DFT results

According to phonons alone in PBEsol, at 300 K, ScTi2N3 (space group I4/mmm) has a 300 K mean free path of conduction electrons of 4.3 nm.
At the DFT (r2SCAN) level, LuCuS2 (space group Pnma) shows an electron effective mass of 0.75 m_0.
At the time-dependent LDA level, Ba2H2S (space group P-3m1) shows a position of the main maximum of −Im(1/ε) in TD-DFT of 23.9 eV.
At the r2SCAN+rVV10 level, chromium phosphide (CrP2) (space group C2/m, no. 12) shows a net magnetization of 0.0 Bohr magnetons per atom.
According to r2SCAN+D4, WTeBr4 (space group I4, no. 79) has a mass density of 5.14 g/cm³ and an energy above the convex hull of competing phases of 63 meV/atom.
At the DFT (r2SCAN) level, PdHgCd2 intermetallic (space group Fm-3m, no. 225) shows a net magnetization of 0.0 Bohr magnetons per atom.
According to r2SCAN+rVV10, Tc (space group P-3m1, no. 164) has a net magnetization of 0.0 Bohr magnetons per atom.
At the DFT (r2SCAN) level, TiReTc intermetallic (space group P3m1, no. 156) shows a heat of formation of -0.4 eV per atom.
According to r2SCAN+rVV10, lithium manganese arsenide (LiMnAs) (space group P4/nmm, no. 129) has a net magnetization of 0.0 Bohr magnetons per atom.
According to r2SCAN+rVV10, lutetium palladium telluride (Lu7Pd2Te2) (space group Imm2, no. 44) has a cell volume per atom of 25 A^3/atom. In the lab, it shows a volume of 25.34 Å³/atom (diffraction).
At the r2SCAN+rVV10 level, sodium barium nickel silicide (Na2BaNiSi3) (space group Cmcm, no. 63) shows a largest principal plasma frequency of 4.47 eV and a plasma frequency ratio (largest/intermediate) of 1.7.
According to DFT (r2SCAN), tin fluoride (Sn3F8) (space group C2/m, no. 12) has a calculated Kane energy parameter of the lowest vertical band-to-band transition of 0.00 eV.
At the rev-vdW-DF2 level, Bi2SbTeI (space group R3m, no. 160) shows a calculated E_g^dir of 0.06 eV.
According to DFT (LDA), manganese aluminum silicide (MnAlSi) (space group Fdd2, no. 43) has a TD-DFT optical penetration depth δ_p at λ = 30.4 nm of 50.6 nm, a TD-DFT optical penetration depth δ_p at λ = 58.4 nm of 27.1 nm, a TDDFT reflectance at 30.4 nm of 0.32 % and a TDDFT reflectance at 58.4 nm of 18.7 %.
According to r2SCAN+rVV10, Li2Mg2O(O2)2 (space group P-3m1, no. 164) has a heat of formation of -1.9 eV per atom.
According to r2SCAN+rVV10, lithium aluminum chloride (LiAlCl4) (space group P2/c, no. 13) has an energy above the convex hull of competing phases of 50 meV/atom.
At the DFT (r2SCAN) level, KTiO(BO3) (space group P3c1, no. 158) shows a calculated energy band gap of 3.5 eV.
According to r2SCAN+rVV10 with independent particles and HSE06's gap, at 589 nm, potassium sodium hafnium telluride (K3NaHfTe4) (space group Pnma, no. 62) has a birefringence Δn at 589 nm for a photon energy below the direct gap of 0.037 and a n at 589 nm (for ħω < direct E_g) of 2.37.
According to r2SCAN+rVV10, Pb2ThSi2O8 (space group C2/m, no. 12) has a calculated E_g^dir of 4.20 eV.
At the r2SCAN+rVV10 level, CsHfIO6 (space group Imma, no. 74) shows a mass density of 6.25 g/cm³, an energy above the convex hull of competing phases of 50 meV/atom and a cohesive energy (E_coh) of 4.74 eV per atom.
According to DFT (r2SCAN), vanadium rhodium boride (VRh2B2) (space group P31, no. 144) has a cell volume per atom of 11 A^3/atom.
According to DFT (r2SCAN), NaMg2Au intermetallic (space group Fm-3m, no. 225) has a smallest principal plasma frequency ħω_p of 6.92 eV, an α_sol (flat surface) of 24 %, a negative of the ratio of the real to the imaginary part of the permittivity at 633 nm of 2.62, a reflectance R at λ = 633 nm of 81 %, a T_vis (daylight, 10 nm thick film) of 62 % and a ΔR between polarizations at 633 nm of 0 points.
According to r2SCAN+D4, WMo3Se2S6 (space group P-6m2, no. 187) has a mass density of 6.05 g/cm³ and an energy above the convex hull of competing phases of 24 meV/atom.
At the r2SCAN+rVV10 level, Na2AuBi intermetallic (space group P63/mmc, no. 194) shows a net magnetization of 0.0 Bohr magnetons per atom.
At the r2SCAN+rVV10, harmonic level, Mo3Te4 (space group R-3) (element: Te) shows a lowest zone-center optical phonon frequency from r2SCAN (imaginary modes shown as negative) of 61 1/cm, a highest Γ-point phonon frequency without LO-TO splitting (r2SCAN) of 264 1/cm, a lowest r2SCAN phonon frequency at zone-boundary points q = G/2 (negative if imaginary) of 18 1/cm, a r2SCAN most negative phonon frequency (0 if no imaginary modes) of 0 1/cm, a maximum phonon frequency (r2SCAN) of 267 1/cm and an average phonon frequency (r2SCAN) of 149 1/cm.
At the r2SCAN+rVV10 level, TiGePo (space group R-3m, no. 166) shows a cell volume per atom of 23 A^3/atom.
At the DFT (PBEsol) level, TaGa3 intermetallic (space group I4/mmm, no. 139) shows an intrinsic resistivity at 300 K of 27 μΩ-cm.
According to r2SCAN+rVV10, rubidium platinum silicide (RbPt4Si4) (space group I4/m, no. 87) has a calculated energy band gap of 0.0 eV.
At the anisotropic Eliashberg theory in PBEsol level, Ba2Ga3Al intermetallic (space group Cm, no. 8) shows a superconducting critical temperature T_c (anisotropic Migdal–Eliashberg) of 0.0 K.
According to DFT (r2SCAN), strontium zinc silicide (SrZnSi) (space group P-6m2, no. 187) has a r2SCAN resistivity of a square wire of width 8 nm at 300 K of 69.7 μΩ-cm.
At the DFT (r2SCAN) level, LiCaYIr3 intermetallic (space group R3m, no. 160) shows a mass density of 11.23 g/cm³, a cohesive energy (E_coh) of 5.41 eV per atom and a DOS at the Fermi level of 0.851 per eV per atom.
According to hybrid DFT (HSE06), lithium magnesium technetium nitride (LiMg2TcN4) (space group Pc, no. 7) has a calculated E_g^dir of 3.22 eV.